Within LDA (VWN), RuPt (R-3m) (-0.5% biaxial strain in the (0001) plane) is found to have a N(E) within ~0.2 eV of EF of 1.425 states/eV per atom and a mean Fermi speed of 4.289 10⁵ m/s. TiNb2MoN4 (P-3m1) (-1.5% biaxial strain in the (0001) plane) was studied in PBEsol, where its out-of-plane strain ε⊥ for the (0001) orientation equals 0.707 %. ordered Ge0.5Si0.5O2 (Cmmm, orthorhombic) (+2.4% biaxial strain in the (001) plane, other dimensions held) was studied in GLLB-SC, where its computed direct band gap equals 4.795 eV. KYAg8 (C2/m) (-4.5% biaxial strain in the (001) plane) was studied in PBE, where its lattice parameter along the a axis equals 13.11 Å, its unit-cell parameter b equals 4.320 Å, its c equals 8.403 Å, its volumetric mass density equals 7.236 g/cm^3, its mean NN distance equals 2.826 Å and its shortest Y nearest-neighbour distance equals 3.091 Å. VZrC2 (R-3m, rhombohedral) was studied in MACE-MPA-0 (machine-learned potential), where its volume equals 11.0 Å3/atom. Experiment gives LaPO4 (P21/c) a highest zone-centre phonon of 1092 cm⁻¹ (powder, 295 K, infrared absorption). Within PBEsol, LaPO4 (I41/amd) (remark: without LO-TO splitting) is found to have a maximum zone-center phonon frequency (no LO-TO splitting) of 998 cm^-1. In experiments on Si (Fd-3m), the bulk modulus is 97.6 GPa. Within PBE, diamond cubic Si (Fd-3m) is found to have a compression modulus of 88 GPa. When Na0.5Bi0.5TiO3 (alloy, R3c) is measured, the optical gap is 3.03 eV (ceramic, direct-gap Tauc extrapolation, UV-visible Tauc plot). Within PBE, Ti2BiNaO6 (R3, rhombohedral) is found to have a computed bandgap energy of 2.78 eV. Within rigid-ion Morse (force field), tetragonal rutile SnO2 (+1.5% uniaxial strain along [100]) is found to have a lowest ω_opt(Γ) (< 0 if imaginary) of 171.3 cm^-1. Sn2CGe (R3m) was studied in SevenNet-l3i5 (machine-learned potential), where its formation energy equals 0.40 eV atom⁻¹. Pd8SiGe3 (P-6m2) was studied in SevenNet-l3i5 (machine-learned potential), where its lowest ω_opt(Γ) (< 0 if imaginary) equals 39.17 cm^-1. Within r2SCAN, TiSi2O6 (C2, monoclinic) is found to have a volume of 14.3 Å3/atom. As measured, LiCl (Fm-3m) has a volume of 17.00 Å³/atom (diffraction). wurtzite LiCl was studied in PBE+D3(BJ), where its volume equals 19.9 Å3/atom. W5Ti2 (Fmmm, orthorhombic) (-1% uniaxial strain along [100]) was studied in PBEsol, where its lattice parameter along the a axis equals 3.115 Å, its unit-cell parameter b equals 4.497 Å, its c equals 31.21 Å, its volumetric mass density equals 15.42 g/cm^3, its mean NN distance equals 2.712 Å and its shortest W nearest-neighbour distance equals 2.702 Å. Within r2SCAN, an atomically thin sheet of MoSeTe (remark: doubtful) is found to have an ionisation energy of 4.89 eV. Within PBEsol, ZrTaSiGe (Pmm2) is found to have a N(E) within ~0.2 eV of EF of 0.452 states/eV per atom. Within PBE, NbCo3Li2O8 (R-3m, rhombohedral) (-3% uniaxial strain along [1-100], other dimensions held) is found to have a mean NN distance of 1.903 Å, a shortest Co nearest-neighbour distance of 1.906 Å and a longest Co bond length in the first coordination shell of 1.944 Å. TaVO5 (Pmm2) was studied in r2SCAN, where its computed direct band gap equals 1.535 eV. ZrCo6Ge3Si3 (P-6m2) (+1.6% uniaxial strain along [1-100]) was studied in r2SCAN, where its lattice parameter along the a axis equals 5.004 Å, its c equals 7.527 Å, its volumetric mass density equals 7.673 g/cm^3, its mean NN distance equals 2.371 Å, its shortest Zr nearest-neighbour distance equals 2.567 Å and its longest Zr bond length in the first coordination shell equals 3.115 Å. Within optB86b-vdW, cubic AlLaO3 (Pm-3m, cubic) is found to have a lowest ω_opt(Γ) (< 0 if imaginary) of 157.9 cm^-1. Measurements on SnSe2 (P-3m1) find a band gap of 1.0 eV (n-type). CdI2-type SnSe2 (+0.75% uniaxial strain along [11-20]) was studied in revPBE+D3(BJ) (remark: doubtful: the gap is so narrow that the bands may be crossed or inverted), where its computed bandgap energy equals 0.06 eV. Au2LiAs2 (I4/mmm, tetragonal) was studied in r2SCAN, where its formation energy equals -0.08 eV atom⁻¹. Within PBE+U, CrMgBa3O6 (C2/c, monoclinic) is found to have a maximum local spin moment of 2.090 Bohr magnetons. YKS2 (R-3m, rhombohedral) was studied in PBE, where its compression modulus equals 43 GPa.